Computed values

Measurements on Fe3O4 (Fd-3m) find an ordered moment of 3.6 μB (single crystal, for Fe, 298 K, B (octahedral) site, possibly 1.2% Ti, room temperature uncertain). HSE03 predicts that Fe3O4 (F-43m) has a highest spin moment of any atom of 3.807 μ_B. r²SCAN gives NiZnSn2O6 (R3) a highest spin moment of any atom of 1.690 μ_B. LDA predicts that NiAs-type MnSe has a highest spin moment of any atom of 4.144 μ_B. PBE+U gives Gd8BiSb5 (I-4) a highest spin moment of any atom of 7.120 μ_B. HSE06 gives SrFe2TiO6 (P4/mmm) a highest spin moment of any atom of 3.953 μ_B. PBE predicts that Co6Pd14Bi7 (R-3) has a highest spin moment of any atom of 1.730 μ_B. PBE+U predicts that Gd2Fe17B3 (R-3m) has a highest spin moment of any atom of 7.060 μ_B. PBE+U predicts that Cd3V2O8 (Pmc21) has a highest spin moment of any atom of 0.000 μ_B. PBE predicts that MnCoOS (Cm) has a highest spin moment of any atom of 4.065 μ_B. RPBE predicts that CsCl-type CoSi has a highest spin moment of any atom of 0.664 μ_B. PBE+U predicts that CuFeF3 (P21/c) has a highest spin moment of any atom of 3.780 μ_B. r2SCAN+rVV10 predicts that EuFe2PAs (I4mm) (-0.8% axial strain in the [100] direction) has a highest spin moment of any atom of 6.438 μ_B. PBEsol+U gives CaFeSi2O6 hedenbergite ([001] axis strained by -2.25%, remaining dimensions unchanged) a highest spin moment of any atom of 3.667 μ_B. PBE+D3(BJ) predicts that FeZnAsCl (Cm) (+2.4% equibiaxial strain in (001), other strain components zero) has a highest spin moment of any atom of 3.207 μ_B, a strain energy E_s of 7.580 meV/atom and an average in-plane normal stress (+ tensile, − compressive) of 2.304 GPa. PBEsol+U gives MnVO3 (R-3) a highest spin moment of any atom of 4.363 μ_B. PBE predicts that HfMo2IrO8 (C2/m) (remark: doubtful) has a highest spin moment of any atom of 0.808 μ_B. PBE gives LiCo2Sn6 (P4/mbm) a highest spin moment of any atom of 0.000 μ_B. r²SCAN gives CrSe2O6 (P21/c) a highest spin moment of any atom of 2.078 μ_B. PBE+U gives Ca2Cr2GeO7 (P-421m) a highest spin moment of any atom of 2.830 μ_B. HSE06 gives Na2NiCl4 (I41/amd) (ferromagnetic order) a highest spin moment of any atom of 1.605 μ_B. PBE predicts that Pd11Ni2Ga3Al2 (C2/m) has a highest spin moment of any atom of 0.000 μ_B. r²SCAN predicts that AgVAs2O7 (P-1) has a highest spin moment of any atom of 1.860 μ_B. rSCAN gives Li2MnO2 (Immm) (remark: not the ground state; doubtful: the run may have ended in a false, metastable or unconverged electronic or spin state) a highest spin moment of any atom of 2.929 μ_B. Measurements on NaMnO2 (P-1) find an ordered moment of 2.92 μB (for Mn, neutron powder diffraction). PBE predicts that NaMnO2 (P-1) has a highest spin moment of any atom of 3.063 μ_B. PBE+U gives Li4NiTeO6 (C2) a highest spin moment of any atom of 1.770 μ_B. As measured, TiFe2 (P63/mmc) has an ordered moment of 1.4 μB (for Fe, the largest, on the 6h site, at 4 K). LDA gives C14 TiFe2 (-2.4% (0001) biaxial strain) (remark: doubtful) a highest spin moment of any atom of 0.359 μ_B. In the lab, BiCrO3 (C2/c) shows an ordered moment of 2.55 μB (for Cr, by neutron diffraction). PBE0 gives BiCrO3 (R32) a highest spin moment of any atom of 2.482 μ_B. r2SCAN+rVV10 predicts that ScLaBiFeO6 (R3) (+1.5% uniaxial strain along [0001]) (remark: not the ground state) has a highest spin moment of any atom of 3.850 μ_B. As measured, unstrained H2NiO2 (beta, brucite type, P-3m1) has an ordered moment of 2 μB (powder, for Ni, neutron diffraction). r2SCAN+rVV10 predicts that beta-H2NiO2 (+0.75% (0001) biaxial strain) has a highest spin moment of any atom of 1.688 μ_B, a strain energy E_s of 0.533 meV/atom and an average in-plane normal stress (+ tensile, − compressive) of 1.886 GPa. r²SCAN predicts that ScNiSb (F-43m) (on the lattice of HoNiSb) has a highest spin moment of any atom of 0.000 μ_B. PBE predicts that BaSrMn2O5 (Pmc21) (spins alternating (010) planes) has a highest spin moment of any atom of 3.327 μ_B and an energy relative to the FM-initialized state of -8.42 meV per Mn atom. HSE06 predicts that HfZr2VN4 (Pmm2) (in the unit cell of HfZr2TiN4) has a highest spin moment of any atom of 2.213 μ_B.